Computed values

At the SCAN level, LiAlPb2O6 (space group No. 25) (remark: doubtful) shows a density of states within about 0.2 eV of the Fermi energy of 0.152 states/eV per atom. At the MACE-MPA-0 (machine-learned potential) level, filled skutterudite LaOs4P12 (space group No. 204) shows a mean atomic volume of 15.7 Å3/atom. At the DFT-PBEsol level, SnGe (space group R-3m) (+1% biaxial strain in the (0001) plane) shows a calculated band gap of 0.00 eV. At the DFT-PBEsol level, CrTiCN (space group No. 123) (remark: not the ground state) shows a density of states within about 0.2 eV of the Fermi energy of 0.625 states/eV per atom, an average band velocity magnitude at E_F of 3.385 10⁵ m/s, a spin polarization near the Fermi level of 46.38 % and a largest local magnetic moment (spin contribution) of 1.617 μ_B. At the HSE06@PBE level, cadmium gallium oxide spinel (+1% biaxial strain in the (001) plane) shows a calculated minimum direct energy gap of 3.266 eV. As measured, unstrained CdGa2O4 (Fd-3m) has a band gap of 3.5 eV (powder, diffuse reflectance). According to DFT-PBE, an atomically thin sheet of TaS2 (tantalum disulphide) has a density of states within about 0.2 eV of the Fermi energy of 0.522 states/eV per atom. At the DFT-PBE level, an atomically thin sheet of BN (boron nitride) (-2.4% uniaxial strain along a shortest lattice vector) shows a lowest ω_opt(Γ) (< 0 if imaginary) of 799.4 cm-1. According to DFT-PBEsol, Li2ScBiS4 (space group No. 12) has a mean atomic volume of 19.1 Å3/atom. According to DFT-PBE, In2AlAs2Sb (space group P3m1) (at 4 GPa) has a mean atomic volume of 27.9 Å3/atom. According to DFT-r2SCAN, Ga (elemental gallium) (space group No. 220) (+1.6% uniaxial strain along [111]) has a density of states within about 0.2 eV of the Fermi energy of 0.380 states/eV per atom, an elastic strain energy of 0.402 meV atom⁻¹ and an axial stress under uniaxial loading (tensile positive) of 0.824 GPa. At the r²SCAN+D4 level, MgZnCl4 (space group C2/m) shows a conduction-band effective mass of 0.50 m₀. At the SevenNet-0 (machine-learned potential) level, pyrochlore lutetium hafnate (space group No. 227) shows a bulk modulus of 181 GPa. At the DFT (LDA) level, Cd3P2 (tricadmium diphosphide) (space group No. 224) shows a mean atomic volume of 22.9 Å3/atom. Experiment gives Cd3P2 (Pn-3m) a volume of 22.25 Å³/atom (diffraction). According to DFT (LDA), an atomically thin sheet of Sn3SSe5 (remark: doubtful) has an ionization energy of 6.21 eV. At the DFT-r2SCAN level, Sc3GaAlN5 (space group I4mm) (+1.5% biaxial strain in the (001) plane) shows a perpendicular strain ε_⊥ along the (001) normal of -1.037 %. At the DFT-PBE level, La4CoCd (space group F-43m) shows a largest local magnetic moment (spin contribution) of 0.000 μ_B. At the DFT-PBE level, Fe4PtNi3 (space group No. 65) (+1% uniaxial strain along [010]) shows a mean atomic volume of 12.1 Å3/atom. At the DFT-PBE level, YLuO3 (space group No. 156) shows a ρ of 7.833 g cm⁻³, a mean distance to the closest neighbouring atom of 2.246 Å, an a of 3.618 Å, a lattice constant c of 5.833 Å and an average Y-site bond length (7 nearest neighbors) of 2.367 Å. According to DFT-PBE, an atomically thin sheet of CrGeTe3 (chromium germanium tritelluride) (+2.4% biaxial strain in its plane) has a largest local magnetic moment (spin contribution) of 3.009 μ_B. At the PET-MAD-S 1.6 (machine-learned potential) level, Ba6GeN2Te (space group P-6m2) (-0.5% biaxial strain in the (0001) plane) shows a mean atomic volume of 32.2 Å3/atom. According to HSE06@PBE, Ba2HfPbO6 (space group P4/mmm) (+0.75% biaxial strain in the (001) plane) has a calculated minimum direct energy gap of 2.216 eV. At the DFT-PBEsol level, CuPt-ordered GaAlAs2 (+0.75% uniaxial strain along [0001]) shows a lowest ω_opt(Γ) (< 0 if imaginary) of 63.67 cm-1. At the DFT-PBEsol level, Ga4AlP5 (space group No. 8) (+2% biaxial strain in the (001) plane) (remark: doubtful) shows a conduction-band effective mass of 0.25 m₀. At the rVV10 level, Ni11Ge2Te4 (space group No. 99) (+2% biaxial strain in the (001) plane, other dimensions held) shows a mean distance to the closest neighbouring atom of 2.532 Å, a shortest center-to-vertex distance in the Te coordination polyhedron of 2.539 Å and a d_max from Te to its first coordination shell of 2.712 Å.